Calculations on LaF3 (Pnma) with r2SCAN, quasi-harmonic to first order yield an αV/3 at 300 K (r2SCAN) of 9.2 10⁻⁶/K, a linear thermal expansivity α averaged from 300 K to 1000 K using the r2SCAN meta-GGA of 10.3 10⁻⁶/K, a mode-averaged Grüneisen parameter at 300 K calculated with the r²SCAN functional of 1.02 and a (∂P/∂T)_V at 300 K (r2SCAN) of 2.62 MPa/K. In experiments on LaF3 (hexagonal, P-3c1), the linear thermal expansion coefficient is 17 10⁻⁶/K.
Calculations on YCo2Si2 (I4/mmm) with r2SCAN, quasi-harmonic to first order yield an αV/3 at 300 K (r2SCAN) of 8.4 10⁻⁶/K, a linear thermal expansivity α averaged from 300 K to 1000 K using the r2SCAN meta-GGA of 9.4 10⁻⁶/K, a mode-averaged Grüneisen parameter at 300 K calculated with the r²SCAN functional of 1.53, a (∂P/∂T)_V at 300 K (r2SCAN) of 3.83 MPa/K, an axial thermal expansivity along a at T = 300 K from r²SCAN of 10.1 10⁻⁶/K and a coefficient of thermal expansion αb in the b direction at 300 K calculated with r2SCAN of 10.1 10⁻⁶/K.
With r2SCAN, quasi-harmonic to first order, we obtain for Li3NbO4 (I-42m) an αV/3 at 300 K (r2SCAN) of 15.0 10⁻⁶/K, a linear thermal expansivity α averaged from 300 K to 1000 K using the r2SCAN meta-GGA of 18.5 10⁻⁶/K, a mode-averaged Grüneisen parameter at 300 K calculated with the r²SCAN functional of 1.05 and a (∂P/∂T)_V at 300 K (r2SCAN) of 2.75 MPa/K.
Calculations on LaLuTiO5 (Pnma) with r2SCAN, quasi-harmonic to first order yield an αV/3 at 300 K (r2SCAN) of 8.4 10⁻⁶/K, a linear thermal expansivity α averaged from 300 K to 1000 K using the r2SCAN meta-GGA of 9.5 10⁻⁶/K, a mode-averaged Grüneisen parameter at 300 K calculated with the r²SCAN functional of 1.34 and a (∂P/∂T)_V at 300 K (r2SCAN) of 3.10 MPa/K.
With r2SCAN, quasi-harmonic to first order, we obtain for NiO (Fm-3m) an αV/3 at 300 K (r2SCAN) of 9.8 10⁻⁶/K, a linear thermal expansivity α averaged from 300 K to 1000 K using the r2SCAN meta-GGA of 11.3 10⁻⁶/K, a mode-averaged Grüneisen parameter at 300 K calculated with the r²SCAN functional of 1.66 and a (∂P/∂T)_V at 300 K (r2SCAN) of 6.19 MPa/K. In experiments on it, the linear thermal expansion coefficient is 9.98 10⁻⁶/K (298 K, provisionally recommended instantaneous coefficient). In experiments on NiO (trigonal, R-3m), the Grüneisen parameter is 1.391 (single crystal, 296 K, ultrasonic pulse).
Calculations on Hf8In4N5 (R-3m) with r2SCAN, quasi-harmonic to first order yield an αV/3 at 300 K (r2SCAN) of 8.3 10⁻⁶/K, a linear thermal expansivity α averaged from 300 K to 1000 K using the r2SCAN meta-GGA of 9.0 10⁻⁶/K, a mode-averaged Grüneisen parameter at 300 K calculated with the r²SCAN functional of 1.71 and a (∂P/∂T)_V at 300 K (r2SCAN) of 3.88 MPa/K.
With r2SCAN+rVV10, quasi-harmonic to first order, we obtain for Ti5Fe2Ru8Sn2Si3 (C2/m) an αV/3 at 300 K (r2SCAN) of 6.7 10⁻⁶/K, a linear thermal expansivity α averaged from 300 K to 1000 K using the r2SCAN meta-GGA of 7.2 10⁻⁶/K, a mode-averaged Grüneisen parameter at 300 K calculated with the r²SCAN functional of 1.79 and a (∂P/∂T)_V at 300 K (r2SCAN) of 4.88 MPa/K.
Calculations on RbBa3TaO6 (R-3c) with r2SCAN, quasi-harmonic to first order yield an αV/3 at 300 K (r2SCAN) of 14.3 10⁻⁶/K, a linear thermal expansivity α averaged from 300 K to 1000 K using the r2SCAN meta-GGA of 15.1 10⁻⁶/K, a mode-averaged Grüneisen parameter at 300 K calculated with the r²SCAN functional of 1.51 and a (∂P/∂T)_V at 300 K (r2SCAN) of 3.01 MPa/K.